Calculated properties

1. TiAl (101) coating on CaF<sub>2</sub> (111): r2SCAN+rVV10 interlayer distance at the interface 1.99 angstrom
2. F-43m ZnS(110) on Cmcm BaZnOS(010): r2SCAN+rVV10 separation work 0.324 J/m^2, minimum interfacial distance 2.44 angstrom, interface dipole potential step ΔV 0.726 eV
3. TiTe<sub>2</sub> (0001) [P-3m1] on top of LaSe (100) [Fm-3m]: r2SCAN+rVV10 separation work 1.11 J/m^2, minimum interfacial distance 3.18 angstrom, contact potential across the interface 2.69 eV
4. theta-copper dialuminide (space group I4/mcm): DFT (r2SCAN) shear modulus G 43 GPa, Young's modulus (Y) 114 GPa [lab value: shear modulus = 41.4 GPa (4.2 K, ultrasonic pulse-echo), Young's modulus = 110 GPa]
5. P63/mmc AgAlO2(11-20) on Pnna BiNbO4(100): r2SCAN+rVV10 with HSE06 band edges valence band offset E<sub>v</sub>(AgAlO<sub>2</sub>) − E<sub>v</sub>(BiNbO<sub>4</sub>) 1.11 eV, conduction band offset E<sub>c</sub>(AgAlO<sub>2</sub>) − E<sub>c</sub>(BiNbO<sub>4</sub>) -0.155 eV
6. Co<sub>2</sub>MnGe (111) [Fm-3m] on top of Na<sub>2</sub>Se (111) [Fm-3m]: r2SCAN+rVV10 (remark: this method failed a lab check: work of separation) separation work 0.903 J/m^2
7. Al (110) [Fm-3m] on top of Sc<sub>2</sub>Te<sub>3</sub> (001) [Fddd]: r2SCAN+rVV10 minimum interfacial distance 2.73 angstrom, interface dipole potential step ΔV -0.559 eV
8. GaP (110) with a Mg overlayer: r2SCAN with HSE06 band edges (remark: this method failed a lab check: a barrier's change between two contacts on one III–V crystal; this method failed a lab check: a barrier's change between two nitrides or other such compounds on Si or Ge) Φ<sub>Bn</sub> 1.23 eV, Φ<sub>Bp</sub> 1.01 eV [lab value: Mg on GaP: Schottky barrier for electrons = 1.04 eV (300 K, n-type; average where reported values spread)]
9. P4/mmm TiAl(001) on Pnnm FeAs2(101): r2SCAN+rVV10 minimum interfacial distance 2.37 angstrom, interface dipole potential step ΔV 0.0346 eV
10. F-43m CdTe(110) on Pnma LaInO3(100): r2SCAN+rVV10 with HSE06 band edges valence band offset E<sub>v</sub>(CdTe) − E<sub>v</sub>(LaInO<sub>3</sub>) 1.99 eV, conduction band offset E<sub>c</sub>(CdTe) − E<sub>c</sub>(LaInO<sub>3</sub>) -1.07 eV
11. MoFeP (space group Pnma): DFT (r2SCAN) density 8.48 g/cc, formation energy ΔE<sub>cp</sub> relative to the most competing phases 16 meV per atom, cohesive energy (E<sub>coh</sub>) 5.02 eV/atom, total density of states (TDOS) at E<sub>F</sub> 0.37 per eV per atom
12. TiSi<sub>2</sub> (111) [Fddd] on top of NbN (100) [Fm-3m]: r2SCAN+rVV10 separation work 1.66 J/m^2, minimum interfacial distance 1.85 angstrom, contact potential across the interface 1.44 eV